Computed values

When Sb2Se2Te [R3m, No. 160] is calculated with PBE+D3(BJ), the volume is 27.9 Å³/atom. As measured, it has a volume of 28.79 Å³/atom (diffraction).
When rhombohedral Sb [R-3m, No. 166] ((11-20) in-plane biaxial strain of +1.5%) is calculated with DFT (PBE), the volume is 32.8 Å³/atom. Measurements on unstrained Sb (R-3m) find a volume of 30.21 Å³/atom (299 K, diffraction).
When TaCo6Ge6 [P6/mmm, No. 191] (+1% axial strain in the [1-100] direction) is calculated with DFT (PBE), the volume is 13.1 Å³/atom.
When ordered W0.5Mo0.5Te2 [P-3m1, No. 164] is calculated with rev-vdW-DF2, the volume is 25.4 Å³/atom.
We ran PET-OMat-S (machine-learned potential) on CoAg [Pm-3m, No. 221] and found that its volume is 14.4 Å³/atom.
We ran DFT (PBE) on VMoN2 [P-6m2, No. 187] ((0001) in-plane biaxial strain of +1%) and found that its volume is 9.5 Å³/atom.
When NaAg2BN2 [I4/mmm, No. 139] is calculated with DFT (PBEsol), the volume is 14.0 Å³/atom.
We ran DFT (PBEsol) on Mn2Cu3 [I4/mmm, No. 139] (-1% axial strain in the [100] direction) and found that its volume is 12.3 Å³/atom.
We ran MACE-MPA-0 (machine-learned potential) on ordered Sn0.25Si0.25Ge0.5O2 [P-1, No. 2] and found that its volume is 9.9 Å³/atom.
When Pd3NiSi8 [Pmmm] is calculated with DFT (PBE), the volume is 15.6 Å³/atom.
We ran r2SCAN meta-GGA on Sc2AuSn [F-43m, No. 216] and found that its volume is 21.1 Å³/atom.
We ran DFT (PBEsol) on Ca2TiMnO6 [P4/mmm, No. 123] (remark: not the ground state) and found that its volume is 10.8 Å³/atom.